| compound | space group | case | observed | functional | remark | result |
|---|---|---|---|---|---|---|
| EuRh2Sn4 | Cmcm | - | - | PBE+U | - | average volume per atom 22.9 Å³ per atom |
| MnTe | P63/mmc | - | MnTe (Fm-3m): volume = 26.73 Å³/atom (diffraction) | r2SCAN meta-GGA | - | average volume per atom 24.5 Å³ per atom |
| ordered Sn0.25Si0.75 | P3m1, no. 156 | uniaxially strained by +2.4% along [1-100] | - | HSE06 hybrid DFT | - | computed direct band gap 0.403 eV |
| AlB3N4 | Pmm2, no. 25 | - | - | HSE06@PBE | - | computed direct band gap 4.073 eV |
| ordered CdMnSe0.5Te1.5 | Cm, no. 8 | - | - | DFT-LDA | doubtful: the gap is so narrow that the bands may be crossed or inverted | computed energy gap 0.06 eV |
| B20 CoGe | - | under 2 GPa | - | DFT-LDA | - | average volume per atom 11.6 Å³ per atom |
| NaNiSnO4 | Pmc2_1, no. 26 | - | - | r2SCAN meta-GGA | - | largest local magnetic moment (spin contribution) 0.960 μ_B |
| ordered Al0.5In0.5As0.5Sb0.5 | Pmm2, no. 25 | fixed AlInPSb cell | - | GGA-PBEsol | without LO-TO splitting | highest phonon wavenumber at q = 0 (without LO–TO splitting) 342 1/cm |
| zincblende GaBi | - | - | - | DFT-LDA | - | average volume per atom 30.6 Å³ per atom |
| ordered Ge0.125Si0.875 | P-4m2, no. 115 | - | - | GGA-PBEsol | - | Voigt–Reuss–Hill shear modulus 59.95 GPa; VRH Young's modulus 147.4 GPa; C11 178.4 GPa; C12 33.95 GPa; C13 60.26 GPa |
| Ag2PdGe | P3m1, no. 156 | under 5 GPa | - | PW91 | doubtful: the k-mesh, or the interpolation on it, may be too coarse | density of states within about 0.2 eV of the Fermi energy 0.348 states/eV per atom; average electron speed at the Fermi level 6.934 10⁵ m/s |
| WO3 | Pm-3m, no. 221 | - | - | GGA-PBE | without LO-TO splitting | highest phonon wavenumber at q = 0 (without LO–TO splitting) 557 1/cm |